DFT results

HSE06@PBE gives In2GaAlN4 (I-4) (+3% shear strain between [100] and [001]) a theoretical energy band gap of 1.97 eV.

When Ti (Im-3m) at ambient pressure is measured, the volume is 17.68 Å³/atom (298 K, diffraction). EAM (force field) predicts that Ti (Im-3m) (at 2 GPa) has a V/N of 17.5 Å³/atom.

PBE+D3(BJ) gives monoclinic MgCdZn₂O₄ (No. 8) a conduction-band effective mass of 0.16 m_0.

DFT (r2SCAN) gives TaPtSe4 (P2/m) a density of states within about 0.2 eV of the Fermi energy of 0.556 states/eV per atom.

DFT-PBE predicts that a sheet of Cr2F3Cl3 (+2.4% uniaxial strain in its plane, at right angles to a shortest lattice vector) (remark: doubtful) has an ionization potential (IP) of 6.31 eV.

DFT-PBEsol gives monoclinic Ga₃P₂N (No. 9) (under uniaxial strain of +3% in the [100] direction, other dimensions fixed) a mean nearest-neighbour (NN) spacing of 2.114 Å, a shortest N–neighbor distance in the first coordination shell of 1.995 Å and a longest N–neighbour distance in the first coordination sphere of 2.044 Å.

GFN1-xTB (tight binding) gives rhombohedral In₂Ga₂AlP₅ (No. 160) a lowest zone-center optical phonon frequency (negative if imaginary) of 37.14 cm-1.

DFT-PBE gives alpha′-CoFe (pressurized to 15 GPa) (remark: doubtful) a spin polarization around the Fermi energy of -59.13 %.